crystal & space group & theory & remark & ω_max(Γ) [cm^-1] & lab value \\
\hline
Sr2SiTe2Se2 & P21/m & r²SCAN+rVV10 & without LO-TO splitting & 409 & - \\
BaScSe2F & P4/mmm & r2SCAN & without LO-TO splitting & 356 & - \\
Ba2Cu2ZrS5 & C2/m & r2SCAN & without LO-TO splitting & 332 & - \\
PdSbTe & P213 & r2SCAN & without LO-TO splitting & 171 & - \\
holmium dititanate & Fd-3m & r2SCAN & without LO-TO splitting & 792 & - \\
Na2Ca3Si3O10 & C2/c & r2SCAN & without LO-TO splitting & 1026 & - \\
CaB2S4 & Cccm & r2SCAN & without LO-TO splitting & 800 & - \\
SrPbSiO4 & P212121 & r2SCAN & without LO-TO splitting & 957 & - \\
La3Ni2O6 & I4/mmm & r²SCAN+U & without LO-TO splitting & 493 & - \\
BaFeN2 & Cmce & r2SCAN & without LO-TO splitting & 773 & - \\
magnesium germanium diphosphide & P-4m2 & r2SCAN & without LO-TO splitting & 391 & - \\
titanium orthosilicate & F-43m & r2SCAN & has imaginary modes; without LO-TO splitting & 1094 & - \\
MgNbVO6 & P42nm & r2SCAN & has imaginary modes; without LO-TO splitting & 857 & - \\
calcium hafnium oxide & R-3 & r2SCAN & without LO-TO splitting & 666 & - \\
hafnium(IV) selenide & R-3m & r²SCAN+rVV10 & without LO-TO splitting & 221 & - \\
BaEu2ZnO5 & Pnma & r2SCAN & without LO-TO splitting & 564 & - \\
Ba2Ta6O15(TeO3)2 & C2/m & r2SCAN & without LO-TO splitting & 986 & - \\
BaSi2O5 & Pnma & r2SCAN & without LO-TO splitting & 1130 & - \\
BaAl2Te4 & P4/nbm & r²SCAN+rVV10 & without LO-TO splitting & 365 & - \\
SmPS4 & I41/acd & r2SCAN & without LO-TO splitting & 596 & - \\
lanthanum metaborate & C2/c & r2SCAN & without LO-TO splitting & 1417 & - \\
FeSb(PO4)2 & P21/m & r²SCAN+U+rVV10 & without LO-TO splitting & 1203 & - \\
Cd3PCl3 & P-3m1 & r²SCAN+rVV10 & without LO-TO splitting & 389 & - \\
strontium titanium oxide & P21/m & r2SCAN & without LO-TO splitting & 841 & SrTiO3 (cubic perovskite, Pm-3m): highest zone-centre phonon 546 cm⁻¹ (earlier experimental reports) \\